DFT (LDA) gives AuBiPI (space group R3m) a calculated electronic band gap of 0.00 eV.
PBEsol+D3 gives In2GaP3 (space group P3m1) a calculated electronic band gap of 0.40 eV.
DFT-r2SCAN gives AuTe₂Cl (space group Cmcm) a calculated electronic band gap of 0.00 eV.
RPBE+D3 gives Bi2Te3 (space group R-3m) (+1% biaxial strain in the (0001) plane) a calculated electronic band gap of 0.29 eV. When unstrained Bi2Te3 (R-3m) is measured, the band gap is 0.15 eV (0 K).
PBE+D3(BJ) gives InGa3Se2S2 (space group P3m1) (at 1.5 GPa) a calculated electronic band gap of 0.97 eV.
HSE06@PBE gives HgCd₃S₂Se₂ (space group Pm) a calculated electronic band gap of 1.06 eV.
GW (G0W0 from PBE) predicts that GeSi₂ (space group I4̄m2) (+1% uniaxial deformation along [001]) has a calculated electronic band gap of 0.99 eV.
DFT-PBEsol predicts that Fe3Co6InAl2 (space group Immm) (-1.2% biaxial strain in the (001) plane) has a calculated electronic band gap of 0.00 eV.
B3LYP predicts that TiZrBa₂O₆ (space group Fm3̄m) has a calculated electronic band gap of 4.24 eV. Experiment gives TiZrBa2O6 (alloy, Pm-3m) a band gap of 3.3 eV (diffuse reflectance).
DFT-HSE06 gives GaScO₃ (space group R3c) a calculated electronic band gap of 5.68 eV.
DFT-PBEsol predicts that barium titanium oxide (space group Amm2) has a calculated electronic band gap of 2.10 eV. In the lab, BaTiO3 (perovskite) shows a band gap of 3.4 eV (thermal gap (electron-hole ionisation enthalpy), extrapolated to 0 K).
DFT-PBEsol predicts that CdMgSSe (space group R3m) (+0.75% uniaxial deformation along [112̄0]) has a calculated electronic band gap of 1.56 eV.
rVV10 predicts that a freestanding sheet of In₂SnSe₂Te₂ has a calculated electronic band gap of 0.00 eV.
DFT-PBEsol predicts that Cr₂ZrHf₂N₅ (space group R3m) (under biaxial strain of +1.5% in the (0001) plane, other dimensions fixed) has a calculated electronic band gap of 0.00 eV.
PBE+D3(BJ) gives MoW₃S₈ (space group P6̄m2) (biaxially strained by -2.25% in the (0001) plane) a calculated electronic band gap of 0.88 eV. In the lab, Mo0.25W0.75S2 (alloy, P63/mmc) shows a band gap of 2.27 eV (1 layer, 300 K, scanning tunnelling spectroscopy).
DFT-r2SCAN gives Al₄NP₃ (space group R3m) (with the lattice vectors of Ga₄NP₃) a calculated electronic band gap of 0.91 eV.
HSE06@PBE gives Zr₂PbBaO₆ (space group Pmm2) a calculated electronic band gap of 4.93 eV.
DFT-PBE gives ZnCNi₃ (space group Pm3̄m) (with the lattice vectors of MgCNi₃) a calculated electronic band gap of 0.00 eV.
GW (G0W0 from PBE) predicts that P-aurous bromide has a calculated electronic band gap of 2.55 eV.
PBE0 gives Zr₂LaKO₆ (space group Amm2) (pressure: 4 GPa) a calculated electronic band gap of 5.52 eV.
TASK predicts that BST 50/50 (space group P4/mmm) (-2.4% uniaxial deformation along [100]) has a calculated electronic band gap of 2.54 eV. As measured, Ba0.5Sr0.5TiO3 (alloy, Pm-3m) has an optical gap of 3.96 eV (film).
HSE06@PBE predicts that SnSi₃C₄ (space group P4̄3m) (under uniaxial strain of +1.6% in the [111] direction, other dimensions fixed) has a calculated electronic band gap of 2.41 eV.
HSE06@PBE gives CdZn2S3 (space group P3m1) a calculated electronic band gap of 2.45 eV.
rev-vdW-DF2 predicts that Ga₃As₂Sb (space group Imm2) has a calculated electronic band gap of 0.00 eV.
r²SCAN+rVV10+SOC predicts that indium(II) sulfide (space group P6₃/mmc) has a calculated electronic band gap of 1.25 eV. In the lab, InS (orthorhombic, Pnnm) shows a band gap of 2.07 eV (4.2 K).
DFT-r2SCAN predicts that Ti₃TaSi₄ (space group Pmmm) has a calculated electronic band gap of 0.00 eV.
DFT-PBEsol predicts that InGaAl2O6 (space group R3) (+1.6% biaxial strain in the (0001) plane) has a calculated electronic band gap of 2.60 eV.
TPSS predicts that MoNbS₄ (space group P6̄m2) (+1.5% uniaxial deformation along [112̄0]) has a calculated electronic band gap of 0.00 eV.
HSEsol gives lanthanum aluminum oxide (space group I4/mcm) a calculated electronic band gap of 4.87 eV. In experiments on LaAlO3 (amorphous), the band gap is 5.6 eV.
vdW-DF-C09 gives PbSrBr₄ (space group P4/nmm) a calculated electronic band gap of 2.08 eV.
DFT-PBE gives Sn2C (space group Imma) (on the lattice of Ge2C) a calculated electronic band gap of 0.00 eV.
DFT-r2SCAN gives SnPbGa₁₂ (space group P4/mmm) (pressure: 6 GPa) a calculated electronic band gap of 0.00 eV.